- tetragonal InP (No. 140): MACE-MPA-0 (machine-learned potential) volume 21 Å³ per atom [experimental value: InP (F-43m): volume = 25.41 Å³/atom (diffraction)]
- orthorhombic HfZrSi2 (No. 26), -0.8% biaxial strain in the (010) plane: PBE volume 17 Å³ per atom
- rhombohedral AuGaTe2 (No. 166), at 1 GPa: PET-OMat-S (machine-learned potential) volume 25 Å³ per atom
- AgInSb2 (C2/m): PET-OMAD-S (machine-learned potential) volume 24 Å³ per atom
- hexagonal NiAg (No. 194): EAM (force field) volume 15 Å³ per atom
- rhombohedral LuIn2GaO6 (No. 146): LDA volume 12 Å³ per atom
- orthorhombic HfZr3O8 (No. 47): PBE volume 11 Å³ per atom
- rhombohedral LiTaO3 (No. 167), +3% biaxial strain in the (0001) plane: r2SCAN volume 11 Å³ per atom [experimental value: unstrained LiTaO3 (R3c): volume = 10.57 Å³/atom (293 K, diffraction)]